DFT results

We ran PET-MAD-S 1.6 (machine-learned potential) on Ag₂Sr₂AsSb (P6̄m2, no. 187) and found that its volume per atom is 27 Å³ per atom.

When the iridium cobalt silicide IrCoSi₂ (Pmn2₁, no. 31) is calculated with PBE, the volume per atom is 13 Å³ per atom.

We ran SevenNet-l3i5+D3(BJ) (machine-learned potential) on GeSi₃O₈ (C2, no. 5) (+1.2% uniaxial deformation along [010]) and found that its volume per atom is 14 Å³ per atom.

When Ta2Ru2IrCo3 (C2/m) is calculated with PBEsol, the volume per atom is 13 Å³ per atom.

We ran PET-OMat-S+D3(BJ) (machine-learned potential) on copper monobromide-IV (P4/nmm, no. 129) and found that its volume per atom is 21 Å³ per atom. Measurements on CuBr (F-43m) find a volume of 23.03 Å³/atom (diffraction).

We ran PBE on the magnesium zinc oxide MgZnO₂ (Cm, no. 8) (-1% uniaxial deformation along [100]) and found that its volume per atom is 12 Å³ per atom.

We ran PBEsol on NbCrAlC (P-6m2) (+1.6% biaxial strain in the (11-20) plane) and found that its volume per atom is 13 Å³ per atom.

We ran PET-OMAD-S (machine-learned potential) on intermetallic WMoAl₁₀ (P312, no. 149) and found that its volume per atom is 15 Å³ per atom.

We ran MACE-MPA-0 (machine-learned potential) on LaFeS3 (R3m) (at 4.5 GPa) (remark: doubtful: it relaxed to a cell whose proportions differ from the given one's by over 8%) and found that its volume per atom is 19 Å³ per atom.

When Ta₂O₅ (ditantalum pentoxide) (Pmmn, no. 59) (-1% uniaxial deformation along [001]) is calculated with PBE, the volume per atom is 14 Å³ per atom. Experiment gives unstrained Ta2O5 (Pmmm) a volume of 12.73 Å³/atom (diffraction).

When In2GeSiO7 (Cm) is calculated with PBEsol, the volume per atom is 12 Å³ per atom.

When HfTiC2 (R-3m) is calculated with PBE, the volume per atom is 11 Å³ per atom.

We ran r²SCAN on KLaTi2O6 (Amm2) and found that its volume per atom is 12 Å³ per atom.

We ran SevenNet-0 (machine-learned potential) on LiNi3Cu3Sn (Amm2) (-1.6% biaxial strain in the (100) plane) and found that its volume per atom is 12 Å³ per atom.

We ran PBE on intermetallic IrPt (Pm3̄m, no. 221) and found that its volume per atom is 15 Å³ per atom.

When GeSiO₄ (Fmmm, no. 69) is calculated with r²SCAN, the volume per atom is 19 Å³ per atom.

When SbB2N3 (P63/mcm) is calculated with rev-vdW-DF2, the volume per atom is 11 Å³ per atom.

When SiGe (P3m1, no. 156) (+1.2% biaxial strain parallel to (0001)) is calculated with Tersoff (force field), the volume per atom is 22 Å³ per atom.

When the scandium indium gallium nitride Sc₃InGa₂N₆ (C2/c, no. 15) is calculated with PBEsol, the volume per atom is 11 Å³ per atom.

When GaAl4BN6 (P3m1) is calculated with PBEsol, the volume per atom is 10 Å³ per atom.

We ran PBE on BeF₂ (beryllium difluoride) (Fm3̄m, no. 225) and found that its volume per atom is 8 Å³ per atom. When BeF2 (P6222) is measured, the volume is 12.43 Å³/atom (diffraction).

When the sodium copper niobium oxide Na₂CuNbO₄ (P6̄m2, no. 187) (external pressure of 3 GPa) is calculated with PBE, the volume per atom is 13 Å³ per atom.

We ran PBEsol on the indium gallium aluminum phosphide InGaAl₂P₄ (R3m, no. 160) (-3% biaxial strain parallel to (0001)) and found that its volume per atom is 21 Å³ per atom.

When wurtzite indium monoantimonide is calculated with PBE, the volume per atom is 36 Å³ per atom. In experiments on InSb (F-43m), the volume is 34.12 Å³/atom (diffraction).